First-principles data

1. Mg7In2 (P-31m, #162): r2SCAN volume 22.7 Å³/atom
2. SnSbTe3 (R-3, #148): r²SCAN+rVV10 volume 34.6 Å³/atom
3. Na2Mo3Te3O16 (C2, #5): HSE06+D3 volume 13.5 Å³/atom; vs measured: volume 14.07 Å³/atom (293 K, diffraction)
4. Mn3FeAl4 (P4/mmm, #123): r2SCAN volume 13.6 Å³/atom
5. TaGa (P4/mmm, #123): r2SCAN volume 16.3 Å³/atom
6. BaZnAsF (P4/nmm, #129): HSE06 volume 21.6 Å³/atom
7. CaSnO3 (R-3, #148): r2SCAN volume 13.4 Å³/atom; vs measured: volume 13.29 Å³/atom (diffraction)
8. NdSmTe3 (Pnma, #62): r²SCAN+rVV10 volume 31.9 Å³/atom
9. ThNBr (P4/nmm, #129): r²SCAN+rVV10 volume 21.2 Å³/atom
10. FeSb2 (Pnnm, #58): r²SCAN+rVV10 volume 20.7 Å³/atom; vs measured: volume 20.32 Å³/atom (diffraction)
11. Mg2Cu3Si (P63/mmc, #194): r2SCAN volume 14.0 Å³/atom
12. CsAu2Bi2 (I4/mmm, #139): r²SCAN+rVV10 volume 30.6 Å³/atom
13. InGaAs2 (I-42d): r²SCAN+rVV10 volume 25.1 Å³/atom
14. hexagonal Y2O2S: r2SCAN volume 16.4 Å³/atom
15. Hf3Te2 (I4/mmm): optB86b-vdW volume 24.5 Å³/atom
16. Ba3W2O9 (R-3c): r2SCAN volume 14.9 Å³/atom; vs measured: volume 14.77 Å³/atom (diffraction)
17. Tl3VSe4 (I-43m, #217): r2SCAN volume 29.9 Å³/atom
18. Ga3SiCN3 (Pm): r²SCAN+rVV10 volume 11.0 Å³/atom
19. ZnAlAsSe (Pmn21, #31): HSE06 volume 23.0 Å³/atom
20. PdSeO3 (C2/m, #12): r²SCAN+rVV10 volume 14.5 Å³/atom; vs measured: PdSeO3 (P21/m): volume 15.14 Å³/atom (193 K, diffraction)
21. PdCrTe4 (P2/m): r2SCAN volume 26.3 Å³/atom
22. Nb5Ga3B (P63/mcm, #193): r2SCAN volume 15.6 Å³/atom
23. TiGe (P213, #198): r2SCAN volume 16.3 Å³/atom
24. Y3TaN4 (Cmmm, #65): PBEsol volume 12.9 Å³/atom